Cu2YGaS4 (#82) by MS0 => volume per atom 20.9 Å³/atom
Y4Se3O4 (Amm2) by PBEsol0 => volume per atom 17.4 Å³/atom
Ti5Fe (#123) by r2SCAN => volume per atom 15.7 Å³/atom
Sc4TiO8 (#12) by rigid-ion Morse (force field) (remark: doubtful: it relaxed to a cell whose proportions differ from the given one's by over 8%) => volume per atom 13.3 Å³/atom
ordered In0.5Ga0.5P0.5As0.5 (#25), -3.6% uniaxial deformation along [001] by r2SCAN => volume per atom 23.9 Å³/atom
ZrRu2Zn (P4/mmm) by SevenNet-0 (machine-learned potential) => volume per atom 15.9 Å³/atom
TiRh5 (#65), at 15 GPa by HSE06 => volume per atom 13.0 Å³/atom
Mo2NiRh (#65) by r2SCAN => volume per atom 13.8 Å³/atom
CoNi3 (R-3m), +2.4% biaxial strain in the (0001) plane by HSE06 => volume per atom 11.9 Å³/atom
ordered Sn0.5Ge0.5Si4C (#8) by r²SCAN+SOC (remark: doubtful: it relaxed to a cell whose proportions differ from the given one's by over 8%) => volume per atom 18.3 Å³/atom
tetragonal CsAgCl2 by PBEsol => volume per atom 30.0 Å³/atom [experimental value: CsAgCl2 (Cmcm): volume = 29.84 Å³/atom (diffraction)]
Sn3Si2Ge (#44), (001) biaxial strain, ε = -1% by r2SCAN => volume per atom 27.2 Å³/atom
ordered In0.25Ga0.5Al0.25As (#25) by HSE06 => volume per atom 24.2 Å³/atom
MgY3C (#221) by r²SCAN-L => volume per atom 24.5 Å³/atom
AgAl7 (#225) by EAM (force field) => volume per atom 16.6 Å³/atom
Ga2AlNP2 (Imm2), at 8 GPa by r2SCAN => volume per atom 15.7 Å³/atom
PtS2Cl2 (#12) by rev-vdW-DF2 => volume per atom 20.8 Å³/atom
WCu2In (#123) by LDA => volume per atom 14.2 Å³/atom
CuAuSn (#131) by HSE06 => volume per atom 19.4 Å³/atom
Nb3Ir (Pm-3n), +0.5% biaxial strain in the (001) plane by r2SCAN => volume per atom 17.2 Å³/atom [experimental value: unstrained Nb3Ir (Pm-3n): volume = 16.89 Å³/atom (diffraction)]
Y2BiO2 (I4/mmm) by r2SCAN => volume per atom 20.2 Å³/atom
Ga4N3P (#8) by PBEsol => volume per atom 13.3 Å³/atom
Sr2ZnBiAs (#36) by PET-OMat-S+D3(BJ) (machine-learned potential) => volume per atom 30.1 Å³/atom
Cu3Sb (#194) by MACE-MPA-0 (machine-learned potential) => volume per atom 15.0 Å³/atom